Calculated properties

## ZrCuIn (F-43m)
GGA-PBE results
calculated band gap: 0.00 eV

## CuFe2O2F4 (No. 14)
HSE06 results
band gap by HSE06: 3.50 eV

## HfTiMo (No. 91)
GGA-PBE results
formation energy: -0.06 eV per atom

## Na2BaPb (No. 225)
r2SCAN+rVV10 results
formation energy: -0.39 eV per atom

## Ba2TeCl3 (I4/mmm)
r²SCAN results
net magnetic moment: 0.00 μB per atom

## Rb4Fe3Cl12 (No. 139)
r2SCAN+U+rVV10 results
volume: 25.6 Å³ per atom

## Cr3Fe3GeAs2 (P-62m)
GGA-PBE results
density: 7.74 g/cm³
energy above competing phases: 57 meV/atom
cohesive energy: 4.18 eV/atom
states at Fermi level: 0.62 per eV per atom

## Pd3S4Cl2 (No. 12)
rev-vdW-DF2 results
formation energy: -0.36 eV per atom

## Re2FeCoSi2 (Ama2)
r²SCAN results
formation energy: -0.21 eV per atom

## SrPtH2 (No. 166)
HSE06 results
calculated band gap: 1.87 eV

## MnCl (No. 166)
r2SCANh results
calculated least direct gap: 2.69 eV
density: 3.37 g/cm³

## LuIr2Be2 (I4/mmm)
r²SCAN results
volume: 14.5 Å³ per atom

## CaPdCl6 (No. 163)
r2SCAN+rVV10 results
formation energy: -1.42 eV per atom

## LiMoP2O7 (No. 5)
r²SCAN results
net magnetic moment: 0.00 μB per atom

## GdIrPt (No. 91)
r²SCAN results
net magnetic moment: 2.39 μB per atom

## Cs2Hg3Te4 (P42/mcm)
r2SCAN+rVV10 results
shear modulus: 9 GPa
Young's modulus: 24 GPa

## MnCl3 (C2/m)
r2SCAN+rVV10 results
net magnetic moment: 0.00 μB per atom

## NaInTe2 (No. 119)
HSEsol results
volume: 32.9 Å³ per atom
expt.: NaInTe2 (I4/mcm): volume 31.53 Å³/atom (diffraction)

## GdTh2Sb3 (P63/mmc)
r2SCAN+rVV10 results
shear modulus: 36 GPa
Young's modulus: 94 GPa

## Co5Pt (No. 189)
r²SCAN results
largest atomic moment: 1.99 μB
magnetisation: 1.60 T
size of the spin polarisation at Fermi level: 68 %
lead of parallel spins over the best other order: 165 meV per magnetic atom

## HfTiMoN (P4/nmm)
r²SCAN results
density: 9.98 g/cm³
cohesive energy: 6.42 eV/atom
states at Fermi level: 0.54 per eV per atom

## Tl2Cd2Te3 (C2/m)
r²SCAN results
formation energy: -0.43 eV per atom

## Cs2CrI4 (No. 123)
r2SCAN+rVV10 results
calculated least direct gap: 2.10 eV

## Rb2Pt (No. 194)
r2SCAN+rVV10 results
calculated least direct gap: 1.82 eV